## SnSe5 in C2/m, sheet, thickness 1 layer
HSE12s results
electron affinity: 5.09 eV

## Ir7Pt in Fm-3m
r2SCAN meta-GGA results
electronic DOS in a window of about ±0.4 eV centered on the Fermi energy: 1.049 states/eV per atom

## SnGe2SiS8 in P2
r2SCAN meta-GGA results
bulk modulus B0: 23 GPa

## Mg3TiRh4 in R-3m, neutral Rh-on-Ti antisite, 32-atom supercell
DFT (PBEsol) results
electronic DOS in a window of about ±0.4 eV centered on the Fermi energy: 0.564 states/eV per atom

## RbAuSe in Cmcm
HSE06 hybrid DFT results
lattice constant a: 6.911 angstrom
unit-cell parameter b: 8.425 angstrom
unit-cell edge length c: 7.117 angstrom
calculated density: 5.793 g/cm³
mean nearest-neighbor separation: 2.788 angstrom
shortest nearest-neighbor distance: 2.433 angstrom
experiment: a = 6.782, b = 8.332, c = 6.744 Å (diffraction, on the paper's own axes)

## Sc2Cu2Sn in Cmmm
r2SCAN meta-GGA results
formation energy from the elements: -0.46 eV atom⁻¹

## MgInBr3(001) in Pnma, slab thickness = 22.7 Å
DFT (PBEsol) results
E_surf: 0.08 J/m²

## CoTe in P4/nmm, Br replacing Te, 1 of 16 replaced
rVV10 results
electronic DOS in a window of about ±0.4 eV centered on the Fermi energy: 1.073 states/eV per atom

## Ba2SrFeO6(100) in I4/m, slab thickness = 11.8 Å
r2SCAN meta-GGA results
remark: doubtful
E_surf: 0.88 J/m²

## Co5Pd3 in R3m
MEAM (force field) results
lowest optical-branch frequency at the BZ center (negative for an imaginary mode): 49.02 cm⁻¹

## Li2CdSiTe3Se in Cm
PET-OMAD-S (machine-learned potential) results
cell volume per atom: 27.9 Å³/atom

## L10 AuCu in P4/mmm
sX-LDA results
electronic DOS in a window of about ±0.4 eV centered on the Fermi energy: 0.196 states/eV per atom

## HfSnS4 in Imma
optB88-vdW results
remark: doubtful: the gap is so narrow that the bands may be inverted
CBM effective mass: 0.17 m₀

## Cd4Zn2Se3STe2 in Cm
r2SCAN meta-GGA results
remark: doubtful: it includes the strain energy of another functional's geometry
formation energy from the elements: -0.64 eV atom⁻¹

## Ba8AgAs5 in I-4, neutral Ag-on-As antisite (site 1 of 2), 28-atom supercell
r2SCAN meta-GGA results
remark: doubtful: the moment doesn't fit the electron count, so bands are partly filled on this k-mesh
calculated largest Eg near the Fermi energy: 0.855 eV
calculated occupied-unoccupied gap: 0.000 eV

## LaYO3 in P3m1, neutral vacant O site (3-fold site), 30-atom supercell
DFT (PBEsol) results
calculated largest Eg near the Fermi energy: 2.954 eV
calculated occupied-unoccupied gap: 0.979 eV

## CeIrAlH2 in P63/mmc
DFT (PBEsol) results
lattice constant a: 4.362 angstrom
unit-cell edge length c: 7.943 angstrom

## Sc3NO3 in P21/m, Si replacing N, 1 of 4 replaced
DFT (PBEsol) results
remark: doubtful: the moment doesn't fit the electron count, so bands are partly filled on this k-mesh
net spin magnetisation per cell: 0.875 Bohr magnetons
maximum spin magnetic moment on a single atom: 0.242 Bohr magnetons

## Fe2TlSnO6 in R3, Co replacing Fe (site 2 of 2), 1 of 8 replaced
r2SCAN meta-GGA results
remark: doubtful: the cells may differ in a second way, such as a distortion that only some of them made, so their differences needn't come from the stated change
electronic DOS in a window of about ±0.4 eV centered on the Fermi energy: 0.340 states/eV per atom
spin polarization near the Fermi level: 6.52 %
net spin magnetisation per cell: 1.374 Bohr magnetons

## Ga5Al3P2As6 in Pm, neutral P-on-Al antisite (site 3 of 3), 32-atom cell, from the pure elements
HSE06 hybrid DFT results
remark: doubtful: it includes the strain energy of another functional's geometry
formation enthalpy: 3.40 eV

## Y3Zn2Ga in P-3m1, neutral vacant Zn site, 36-atom supercell
BEEF-vdW results
electronic DOS in a window of about ±0.4 eV centered on the Fermi energy: 0.831 states/eV per atom

## YNiGe3(100) in Cmmm, slab thickness = 6.1 Å
HISS results
electronic DOS in a window of about ±0.2 eV centered on the Fermi energy: 0.380 states/eV per atom

## InAl4P4As in Imm2
HSEsol+SOC results
calculated Eg^dir: 1.852 eV

## SrPbSe2(110) in P4/mmm, slab thickness = 12.3 Å
vdW-DF3-opt2 results
remark: doubtful: it includes the strain energy of another functional's geometry
E_surf: 0.34 J/m²

## CaZrIr4Si4 in P4/mmm, Pd replacing Ir, 1 of 12 replaced
DFT (PBEsol) results
electronic DOS in a window of about ±0.4 eV centered on the Fermi energy: 0.329 states/eV per atom

## KCuS(001) in Pnma, slab thickness = 9.3 Å
HISS results
calculated band gap: 2.57 eV

## AuAg4Ga in Amm2, Ge replacing Ga, 1 of 6 replaced
r2SCAN meta-GGA results
lattice constant a: 4.709 angstrom
unit-cell parameter b: 2.918 angstrom
unit-cell edge length c: 14.98 angstrom
average bond length at the dopant site (12 nearest neighbors): 2.895 angstrom
volume change per atom: 0.319 %

## MgZr2Ir3 in P4/mmm, Ni replacing Ir (next to 6 Ir, 4 Mg and 4 Zr), 1 of 12 replaced
r²SCAN+rVV10 results
electronic DOS in a window of about ±0.4 eV centered on the Fermi energy: 0.509 states/eV per atom

## Ba3Ca in C2/m, Sr replacing Ca, 1 of 8 replaced
HSE06 hybrid DFT results
ΔE_sub: -0.06 eV

## PdNi, (11-20) film, thickness ~8 Å, Fe replacing the outermost Pd atoms
HSE06 hybrid DFT results
E_vac − EF: 3.82 eV

## Ba2MnWO6 in I4/mmm
r2SCAN meta-GGA results
remark: not the ground state
maximum spin magnetic moment on a single atom: 4.362 Bohr magnetons
experiment: Ba2MnWO6 (cubic double perovskite, Fm-3m): ordered moment = 4.5 μB (for Mn, 2 K, neutron powder diffraction)

## ZrTi3Se8 in P-3m1
GFN1-xTB (tight binding) results
remark: doubtful: it relaxed to a cell whose proportions differ from the given one's by over 8%
electronic DOS in a window of about ±0.4 eV centered on the Fermi energy: 1.595 states/eV per atom
Γ-point frequency of the computational cell's topmost phonon branch: 249.9 cm⁻¹